PBE predicts that InSb (space group P6_3mc, No. 186) (constrained to the GaSb lattice) has a calculated bandgap of 0.5 eV. When unstrained InSb (zincblende, F-43m) is measured, the band gap is 0.17 eV (300 K).

LDA gives BiNb (space group I4_1md, No. 109) (+0.8% equibiaxial strain in (001)) a calculated bandgap of 0.0 eV.

r2SCAN gives Ir5Ru3 (space group Amm2, No. 38) a calculated bandgap of 0.0 eV.

PW91 gives ClK (pressure: 2 GPa) a calculated bandgap of 5.4 eV. Experiment gives ClK (Fm-3m) at ambient pressure a band gap of 8.7 eV (single crystal, direct).

HSE06@PBE predicts that BiNaS2 (space group R-3m, No. 166) has a calculated bandgap of 2.1 eV. Measurements on BiNaS2 (alloy, Fm-3m) find a band gap of 1.4 eV (nanostructure, optical absorption).

PBE gives w-BN (-3% uniaxial deformation along [0001]) a calculated bandgap of 5.4 eV. When unstrained BN (hexagonal, P63/mmc) is measured, the band gap is 6.0 eV (direct).

BLYP gives CrZrHfN3 (space group I4mm) (on the lattice of CrTiHfN3) a calculated bandgap of 0.0 eV.

r2SCAN+D3(BJ) gives RbMg2AsSe (space group I-4m2) a calculated bandgap of 1.0 eV.

PW91 predicts that CuO (space group Fm-3m) has a calculated bandgap of 0.0 eV.

GLLB-SC gives α-cristobalite O2Si a calculated bandgap of 10.0 eV. Experiment gives O2Si (phase not stated) a band gap of 9.0 eV (indirect).

HSE06 gives PbSi5C6 (space group P3m1) a calculated bandgap of 0.8 eV.

rev-vdW-DF2 gives WMoSe4 (space group P-6m2) a calculated bandgap of 0.9 eV. As measured, Mo0.5W0.5Se2 (monolayer, P63/mmc) has an optical gap of 1.63 eV (monolayer, 12 K, photoluminescence).

HSE06 predicts that HgK2O2 (space group I4/mmm, No. 139) has a calculated bandgap of 3.5 eV.

PBEsol predicts that NbTaCSi (space group R3m) (at 5 GPa) has a calculated bandgap of 0.0 eV.

GW (G₀W₀@PBE) predicts that AlO3Y (space group R-3c, No. 167) has a calculated bandgap of 7.0 eV.

B3PW91 predicts that PbSSeSn (space group Pm, No. 6) (-3% equibiaxial strain in (001)) has a calculated bandgap of 1.1 eV.